First-principles data

Compound, Symmetry, System, Method, Remark, Result, observed
silicon carbide, No. 186, +0.5% equibiaxial strain in (0001), PET-OMat-S (machine-learned potential), -, volume 11 Å³/atom, "unstrained SiC (24-layer polytype, R3m): volume = 10.37 Å³/atom (diffraction)"
MnFe4Co2, Fmm2, +1.6% biaxial strain in the (001) plane, DFT (PBE), -, "density of states within about 0.2 eV of the Fermi level 0.981 states/eV per atom; spin polarisation near the Fermi level -2.55 %; largest spin moment on one atom 2.682 μB; energy relative to the unstrained cell 6.873 meV/atom; mean in-plane stress, positive in tension 5.652 GPa", -
Tl-2201, No. 139, -, DFT (PBE), -, formation energy -1.4 eV/atom, -
zinc-blende cadmium telluride, No. 216, -, SevenNet-l3i5 (machine-learned potential), -, volume 36 Å³/atom, volume = 34.01 Å³/atom (diffraction)
ReO3-type tungsten(VI) oxide, -, -, DFT (PBEsol), -, transverse speed of sound in a polycrystal 4.330 km/s; elastic Debye temperature 598.3 K, "WO3 (phase not stated): Debye temperature = 380 K (1 to 55 K, calorimetric, heat capacity)"
AlCuAg₂, No. 156, "uniaxially strained by +1.6% along [112̄0], zero transverse strain", DFT (PBEsol), doubtful, mean Fermi velocity 9.112 10⁵ m/s, -
Ag, Fm-3m, -, GFN1-xTB (tight binding), -, longitudinal speed of sound in a polycrystal 3.900 km/s; transverse speed of sound in a polycrystal 1.572 km/s; elastic Debye temperature 198.9 K, "longitudinal speed of sound = 3.77 km/s (cubic, 0 K), transverse speed of sound = 1.61 km/s (polycrystal, 295 K), Debye temperature = 212 K (fcc, at T near the Debye temperature, x-ray diffraction)"
Sn₅S₄Se, No. 71, +2% equibiaxial strain in (001), TPSS, -, "energy relative to the unstrained cell 6.144 meV/atom; mean in-plane stress, positive in tension 1.916 GPa", -
tin monosulfide, -, free-standing 2D crystal, DFT (PBEsol), doubtful, electron effective mass 0.15 m_e, -
Zr₄HfN₅, No. 166, "uniaxially strained by +3% along [0001], zero transverse strain", DFT (PBE), -, "density of states within about 0.2 eV of the Fermi level 0.352 states/eV per atom; uniaxial stress, positive in tension 11.60 GPa", -
SiSn, No. 186, -, DFT (PBE), -, energy relative to the R-3m structure -80.94 meV/atom, -
Ni3Au2Ag3Sn4, P2/m, -, SevenNet-0 (machine-learned potential), -, volume 18 Å³/atom, -